Computed values

[WC] HfSiS (P4/nmm), (100) surface, 3.5 Å film: E_vac − EF = 4.51 eV
[DFT-PBE] scandium monoselenide, film, in (001) orientation,, about 8 Å thick: E_vac − EF = 2.95 eV
[DFT-PBEsol] iron monoselenide (#194), (11-20) face, 3.7 Å film: E_vac − EF = 4.66 eV; vs experiment: FeSe (P4/nmm): work function = 5.05 eV (on the (001) face, by laser photoemission, on a cleaved crystal)
[rVV10] ScGe2SbS5 (#156), atomically thin sheet, 2 layers (remark: doubtful): E_vac − EF = 6.68 eV